Computed values

Calculations on Hf2MoIr (Fm-3m) with DFT (r2SCAN) yield an atomic volume of 17 Å³ per atom.
With r2SCAN+rVV10, we obtain for intermetallic NaCdBi (#62) an atomic volume of 28 Å³ per atom.
With DFT (r2SCAN), we obtain for CdTeO4 (Pbcn) an atomic volume of 13 Å³ per atom.
Calculations on intermetallic Li3Ag (#225) with r2SCAN+rVV10 yield an atomic volume of 17 Å³ per atom.
Calculations on Bi6IrO12 (bismuth iridium oxide) (#148) with DFT (r2SCAN) yield an atomic volume of 15 Å³ per atom.
With DFT (r2SCAN), we obtain for LiBaYTe3 (Cmcm) an atomic volume of 33 Å³ per atom.
With r2SCANh, we obtain for orthorhombic LaInO3 (Pnma) an atomic volume of 14 Å³ per atom. In experiments on LaInO3 (Pnma), the volume is 13.97 Å³/atom (295 K, diffraction).
Calculations on intermetallic Cs5Bi2 (#166) with DFT (r2SCAN) yield an atomic volume of 57 Å³ per atom.
Calculations on Au1 F6 Sb1 (#148) with PBE0 yield an atomic volume of 19 Å³ per atom.
With DFT (r2SCAN), we obtain for La2SnTe (lanthanum tin telluride) (#15) an atomic volume of 35 Å³ per atom.
With r2SCAN+rVV10, we obtain for La2Al2Ge3 (C2/m) an atomic volume of 24 Å³ per atom.
With DFT (PBEsol), we obtain for La2YSb2 (lanthanum yttrium antimonide) (#62) an atomic volume of 32 Å³ per atom.
Calculations on Bi1 Br2 Nd1 O2 (#129) with DFT (r2SCAN) yield an atomic volume of 22 Å³ per atom.
Calculations on NbMoSe4 (niobium molybdenum selenide) (#187) with optB86b-vdW yield an atomic volume of 21 Å³ per atom.
Calculations on cubic Laves phase YCo2 (#227) with DFT (r2SCAN) yield an atomic volume of 15 Å³ per atom. As measured, it has a volume of 15.65 Å³/atom (diffraction).
With DFT (r2SCAN), we obtain for intermetallic MnNiSn (#216) an atomic volume of 17 Å³ per atom.
With hybrid DFT (HSE06), we obtain for Li2Ti4O9 (lithium titanium oxide) (#12) an atomic volume of 12 Å³ per atom.
With DFT (r2SCAN), we obtain for chalcopyrite ZnSiSb2 an atomic volume of 27 Å³ per atom.
With DFT (r2SCAN), we obtain for NaPbF3 (sodium lead fluoride) (#62) an atomic volume of 15 Å³ per atom.
Calculations on B1 Cu1 Hg2 S4 (#121) with r2SCANh yield an atomic volume of 19 Å³ per atom.
Calculations on PdSnSe3 (palladium tin selenide) (#12) with r2SCAN+rVV10 yield an atomic volume of 26 Å³ per atom.
With DFT (r2SCAN), we obtain for Ta2S (tantalum sulfide) (#12) an atomic volume of 17 Å³ per atom. When Ta2S (Pbcm) is measured, the volume is 17.35 Å³/atom (diffraction).
With hybrid DFT (HSE06), we obtain for Bi3 Cl4 Nd1 O4 (#25) an atomic volume of 20 Å³ per atom.
Calculations on Na3TiF6 (P21/c) with r2SCAN+U yield an atomic volume of 13 Å³ per atom.
With DFT (r2SCAN), we obtain for La2Zn3Ge6 (lanthanum zinc germanide) (#63) an atomic volume of 20 Å³ per atom. When it is measured, the volume is 20.20 Å³/atom (293 K, diffraction).
With r2SCAN+U, we obtain for RbCuO2 (rubidium copper oxide) (#63) an atomic volume of 19 Å³ per atom. When it is measured, the volume is 19.50 Å³/atom (diffraction).
Calculations on intermetallic LiCa3In (#63) with DFT (r2SCAN) yield an atomic volume of 32 Å³ per atom.
Calculations on Gd2W4O15 (gadolinium tungsten oxide) (#14) with r2SCAN+U yield an atomic volume of 16 Å³ per atom.
With hybrid DFT (HSE06), we obtain for SrZnO2 (strontium zinc oxide) (#26) an atomic volume of 15 Å³ per atom. When SrZnO2 (Pnma) is measured, the volume is 13.90 Å³/atom (diffraction).
With DFT (r2SCAN), we obtain for Ba4TiO6 (barium titanium oxide) (#167) an atomic volume of 17 Å³ per atom.
Calculations on Er2Ir3Si (erbium iridium silicide) (#166) with DFT (r2SCAN) yield an atomic volume of 17 Å³ per atom.
Calculations on intermetallic Pd4GaSn (#31) with OFR2 yield an atomic volume of 16 Å³ per atom.